Simulation summary

With RPBE, we obtain for B4C [Cm] a compression modulus of 230 GPa. Measurements on B4C (R-3m) find a bulk modulus of 253.7 GPa (298 K).
Calculations on trirutile ZnTa2O6 with BLYP (remark: of the electrons alone, at long wavelengths) yield an index of refraction of 2.35 and a Δn of 0.0836.
Calculations on LaV2Al20 [Fd-3m] with r²SCAN+rVV10 yield a lattice constant a of 14.468 Å. Experimentally, it has a = 14.622 Å (diffraction).
Calculations on TiMn2 [P63/mmc] with rev-vdW-DF2 yield a lattice constant a of 4.696 Å and a unit cell dimension c of 7.769 Å. As measured, it has a = 4.831, c = 7.939 Å (MgZn2 type, X-ray diffraction).